Simulation summary

FeNiB2 in Pmc2_1; r²SCAN; total magnetic moment per atom 0.00 μ_B/atom
thorium triselenide (ThSe3) in P2_1/m; HSE; calculated smallest valence-to-conduction band separation at the same k-point 1.92 eV
LaLu(BO3)2 in R-3; HSE; enthalpy of formation -3.20 eV/atom
tripotassium orthovanadate (K3VO4) in P2_1/m; HSE; calculated smallest valence-to-conduction band separation at the same k-point 5.65 eV
MgSi2O3(SO4)2 in C2; HSE; enthalpy of formation -2.17 eV/atom
2H-tantalum disulphide; r²SCAN+rVV10; maximum local magnetic moment 0.32 μB; magnetic polarization J 0.00 T; energy advantage of parallel spin alignment over the best alternative arrangement -30 meV per magnetic atom
Be4In3Al5S16 in P-4; r²SCAN; cell volume per atom 20.5 Å³ per atom
CoFeO3 in R3c; GGA-PBE; ρ_calc 5.79 g/cm³; energy above the convex hull of competing phases 52 meV atom⁻¹; cohesive energy Ec 4.97 eV/atom
CsSbSe2 in C2/c; r²SCAN+rVV10; total magnetic moment per atom 0.00 μ_B/atom
UMn2Ge2 in I4/mmm; GGA-PBE; total magnetic moment per atom 0.26 μ_B/atom [measured: net moment = 1.2 μB/atom (roughly, at a low temperature, by pulsed-field magnetisation, on a single crystal)]
RhSn4 in I4_1/amd; GGA-PBE; calculated band gap Eg 0.00 eV
HfCo3Si2 in P6/mmm; r²SCAN; cell volume per atom 12.4 Å³ per atom